Calculated properties

compound; space group; system; method; remark; result; measured
HgIn4As4Se; R3m; -; PET-OMat-S (machine-learned potential); -; ΔHf -0.2 eV per atom; -
Mo1 Pt4 W1; P4/mmm, no. 123; under uniaxial strain of +2.4% in the [001] direction; TPSS; -; average volume per atom 15 Å³ per atom; -
Cd1 Hg1 Se2; Cm, no. 8; at 4 GPa; Stillinger-Weber (force field); -; average volume per atom 26 Å³ per atom; -
Ca1 F6 Hg1 Mg1; Imm2, no. 44; -; SevenNet-l3i5 (machine-learned potential); -; ΔHf -2.9 eV per atom; -
Sr2SnI6; C2/m; -; r2SCAN+D3(BJ); -; ΔHf -1.7 eV per atom; -
C3 Mg1 N6 Zn2; C2/m, no. 12; -; DFT (PBEsol); -; average volume per atom 11 Å³ per atom; -
Ba1 In2 O4; I41/amd, no. 141; -; r2SCAN meta-GGA; -; ΔHf -2.1 eV per atom; -
delafossite silver indium oxide; -; (11-20) biaxial strain, ε = +1.6%; PBEsol+D3(BJ); -; "total energy per atom referenced to zero strain 6.110 meV per atom; average in-plane normal stress (+ tensile, − compressive) 4.066 GPa"; -
Ba3GeS3O2; Cmm2; -; mBEEF; doubtful: the cell and its end members may not have kept one structure; enthalpy of mixing ΔH_mix from the P-43m end members Ba3GeO5 and Ba3GeS5 8.589 meV per atom; -
As1 Be1 Li1; P63/mmc, no. 194; -; DFT (PBEsol); without LO-TO splitting; highest-frequency Γ mode without LO–TO splitting 479 cm-1; -
MgLi4P2; P42/mnm; -; DFT (PBEsol); doubtful: two programs disagree under PBEsol; average volume per atom 15 Å³ per atom; -
HfSnPtSe6; R3; -1.2% biaxial strain in the (0001) plane; vdW-DF3-opt2; -; calculated lowest direct band-gap energy E_dir 1.056 eV; -
GaAlSb2; P3m1; -; DFT (PBEsol); -; average volume per atom 29 Å³ per atom; -
cobalt aluminide; Pmmn, no. 59; -; HSE06 hybrid DFT; "doubtful: it relaxed to a cell whose proportions differ from the given one's by over 8%; without LO-TO splitting"; highest-frequency Γ mode without LO–TO splitting 345 cm-1; -
SC16 aluminum arsenide; -; -; r2SCAN meta-GGA; without LO-TO splitting; highest-frequency Γ mode without LO–TO splitting 364 cm-1; AlAs (zinc blende, F-43m): highest zone-centre phonon = 363 cm⁻¹ (Raman)
Ta2V4N3; C2/m; -; PET-OMat-S (machine-learned potential); -; bulk modulus B0 256 GPa; -
Al1 P1 Se1 Zn1; R3m, no. 160; -; BEEF-vdW; -; average volume per atom 22 Å³ per atom; -
niobium metal; Fd-3m, no. 227; -; GFN1-xTB (tight binding); -; energy relative to bcc 225.2 meV per atom; -
Hf2ZrTi3N6; C2/m; at 3 GPa; DFT (PBEsol); -; average volume per atom 10 Å³ per atom; -
digallium tritelluride; I41md, no. 109; -; DFT (PBEsol); doubtful; total (electronic + ionic) dielectric constant 11; -
S6 Ta1 V2; R-3, no. 148; -; rVV10+SOC; -; "electronic density of states near the Fermi level (within about 0.2 eV) 0.602 states/eV per atom; highest spin moment of any atom 1.047 Bohr magnetons; largest single-atom μ_orb (magnitude) 0.011 Bohr magnetons"; -
L12 CrPt3; Pm-3m, no. 221; +1.5% biaxial strain parallel to (001), zero out-of-plane strain; PET-OMat-S (machine-learned potential); -; min. optical phonon freq. at Γ (imag. as negative) 103.3 cm-1; -
S5 Se3 Zr4; Cm, no. 8; -; r2SCAN+D3(BJ); -; ΔHf -1.8 eV per atom; -
Ag1 Cu1 Se4 Sn1 Zn1; I-4, no. 82; -; HSE06 hybrid DFT; -; calculated lowest direct band-gap energy E_dir 0.864 eV; Ag1 Cu1 Se4 Sn1 Zn1 (alloy, I-4): band gap = 1.12 eV (film)